DFT results

tetragonal Ba3Dy2O6 (barium dysprosium oxide) in I4/mmm, No. 139 / DFT (r2SCAN) / mean atomic volume 18.6 Å^3/atom
tetragonal NbCuSi (niobium copper silicide) in P4/nmm, No. 129 / DFT (r2SCAN) / mean atomic volume 13.9 Å^3/atom
zincite (ZnO) / DFT (r2SCAN) / mean atomic volume 11.8 Å^3/atom; vs experimental value: volume 11.80 Å³/atom (diffraction)
orthorhombic K2MoF5 (potassium molybdenum fluoride) in P2_12_12_1, No. 19 / r2SCAN+U / mean atomic volume 16.6 Å^3/atom
monoclinic intermetallic Sm2Pt9Al3 in C2/c, No. 15 / DFT (r2SCAN) / mean atomic volume 16.9 Å^3/atom
monoclinic Cu2SiSe3 in Cc, No. 9 / DFT (r2SCAN) / mean atomic volume 20.7 Å^3/atom
CrNiP in Pnma / DFT (r2SCAN) / mean atomic volume 11.8 Å^3/atom
rhombohedral GdSbI6 in R3, No. 146 / r2SCAN+rVV10 / mean atomic volume 42.2 Å^3/atom